With SevenNet-l3i5 (machine-learned potential), we obtain for W2CuAl5 in P4/mmm (+0.8% uniaxial strain along [100]) a mean atomic volume of 14.7 Å^3/atom.
With vdW-DF-C09, we obtain for WAlN2 in #164 an E_form of -1.01 eV per atom.
Calculations on GaScSi2O7 in #5 with MACE-MPA-0 (machine-learned potential) yield a lowest Γ-point phonon frequency excluding acoustic modes (imaginary reported as negative) of 142.0 cm-1.
Calculations on Al4AsPSb2 in #42 with DFT (PBE) yield a mean atomic volume of 25.9 Å^3/atom.
With DFT (PBE), we obtain for B2 NiTi in Pm-3m a cell parameter a of 3.009 angstrom, a crystal density of 6.492 g/cm³, an avg. NN distance rNN of 2.606 angstrom and a minimum Ni–neighbor distance d_min of 2.606 angstrom. Experiment gives it a = 2.996 Å (cubic, X-ray diffraction) and a density of 6.45 g/cm³ (high-temperature phase, Nitinol, near-equiatomic).
With DFT (PBEsol), we obtain for ScGaIn2As4 in #156 (remark: doubtful: the gap is so narrow that the bands may be inverted) an average electron effective mass of 0.05 m_e.
Calculations on MgTiO3 in P4mm (at 2.5 GPa) with mBJ yield a calculated bandgap of 4.10 eV. As measured, MgTiO3 (geikielite, R-3) at ambient pressure has a band gap of 3.7 eV.
With DFT (PBE), we obtain for MnAg in Pm-3m (remark: not the ground state) a calculated bandgap of 0.00 eV.
Calculations on GaY2N3 in #156 with DFT (PBEsol) yield a mean atomic volume of 15.7 Å^3/atom.
With DFT (PBEsol), we obtain for a 2D sheet of NbAlAs2I2 an avg. NN distance rNN of 2.595 angstrom, a thickness excluding van der Waals radii of 3.311 angstrom, a cell parameter a of 3.749 angstrom, a b-axis length of 6.800 angstrom and a mean first-shell distance at the I site of 2.990 angstrom.
With WC, we obtain for Ru3Pt in #166 (lattice parameters set to PtNi3 values) a calculated bandgap of 0.00 eV.
Calculations on NbTi5C2N2 in C2 with vdW-DF2 yield a density of states within about 0.2 eV of the Fermi energy of 0.698 states/eV per atom.
With DFT (PBEsol), we obtain for ordered Hf0.5Zr0.5O2 in #7 (10 GPa) a calculated lowest direct band-gap energy E_dir of 4.305 eV.
With DFT (PBEsol), we obtain for cubic potassium hexabromotellurate a mean atomic volume of 33.3 Å^3/atom. Experimentally, K2TeBr6 (Fm-3m) has a volume of 34.47 Å³/atom (diffraction).
With DFT (PBEsol), we obtain for CaZn3O4 in Amm2 (remark: without LO-TO splitting) a maximum zone-center phonon frequency (no LO-TO splitting) of 585 cm-1.
Calculations on W3NbSe8 in #25 (under uniaxial strain of +2.4% in the [100] direction) with PBE+D3(BJ) yield a density of states within about 0.4 eV of the Fermi energy of 0.261 states/eV per atom, a strain energy of 5.847 meV/atom and a stress along the uniaxial loading direction (positive for tension) of 3.870 GPa.
With MS2, we obtain for a 2D sheet of InS (indium monosulfide) a CBM depth below vacuum of 4.25 eV.
Calculations on La7Ni3 in P63mc (+1% biaxial strain in the (10-10) plane) with DFT (PBE) yield a mean atomic volume of 29.0 Å^3/atom. In experiments on unstrained La7Ni3 (P63mc), the volume is 28.83 Å³/atom (diffraction).
Calculations on BiFeO3 in P4mm with rev-vdW-DF2 yield a mean atomic volume of 13.1 Å^3/atom. When BiFeO3 (R3c) is measured, the volume is 12.36 Å³/atom (296 K, diffraction).
With HSE06@PBE, we obtain for NbPb2LaO6 in #38 ((001) plane strained biaxially by -1.5%) a calculated lowest direct band-gap energy E_dir of 4.237 eV.
With DFT (PBEsol), we obtain for MnLa2Ba2O6 in #139 a mean atomic volume of 16.4 Å^3/atom.
Calculations on W3MoSe2Te6 in Pm (-1.5% biaxial strain in the (001) plane) with rev-vdW-DF2 yield a calculated bandgap of 0.00 eV.
With DFT (PBEsol), we obtain for chalcopyrite InGaP2 in I-42d (+1.5% biaxial strain in the (001) plane) a mean atomic volume of 22.9 Å^3/atom.
With DFT (PBE), we obtain for MnCoPtNi5 in Pmmm (-0.5% biaxial strain in the (001) plane) a cell parameter a of 3.633 angstrom, a b-axis length of 5.061 angstrom, a lattice constant c of 5.126 angstrom, a crystal density of 10.62 g/cm³, an avg. NN distance rNN of 2.521 angstrom and a shortest Ni–X distance (X in the first shell) of 2.512 angstrom.
With GFN1-xTB (tight binding), we obtain for AlGaInP3 in #44 a bulk modulus of 72 GPa.
Calculations on rutile niobium dioxide (6 GPa) with DFT (PBE) yield a mean atomic volume of 11.8 Å^3/atom. In experiments on NbO2 (I41/a) at ambient pressure, the volume is 11.72 Å³/atom (diffraction).
With DFT (PBE), we obtain for SnO2 (stannic oxide) in #155 a crystal density of 3.091 g/cm³, an avg. NN distance rNN of 1.962 angstrom, a cell parameter a of 9.508 angstrom, a lattice constant c of 9.307 angstrom and an average Sn-site bond length (4 nearest neighbors) of 1.964 angstrom. When SnO2 (cassiterite, P42/mnm) is measured, the density is 6.99 g/cm³ (pure material).
Calculations on ordered Sn0.125Si0.875 in #115 with GFN1-xTB (tight binding) yield a mean atomic volume of 23.0 Å^3/atom.
With r2SCAN meta-GGA, we obtain for Zr5C2N3 in #166 (+3% (0001) biaxial strain, out-of-plane dimension fixed) a density of states within about 0.2 eV of the Fermi energy of 0.252 states/eV per atom, a strain energy of 39.65 meV/atom and an average of the two in-plane principal stresses (tension taken as positive) of 16.07 GPa.
With DFT (PBEsol), we obtain for Sn3TiSe8 in #65 (1 GPa) (remark: doubtful: the cells may differ in a second way, such as a distortion that only some of them made, so their differences needn't come from the stated change) a mean atomic volume of 24.3 Å^3/atom.
Calculations on rhombohedral BTO in #160 (under uniaxial strain of +0.8% in the [0001] direction) with rigid-ion Morse (force field) (remark: doubtful) yield a mean atomic volume of 12.9 Å^3/atom. When unstrained BaTiO3 (R3m) is measured, the volume is 12.84 Å³/atom (diffraction).
Calculations on a sheet of HfZrN2Br2 with DFT (PBE) yield an average electron effective mass of 0.60 m_e.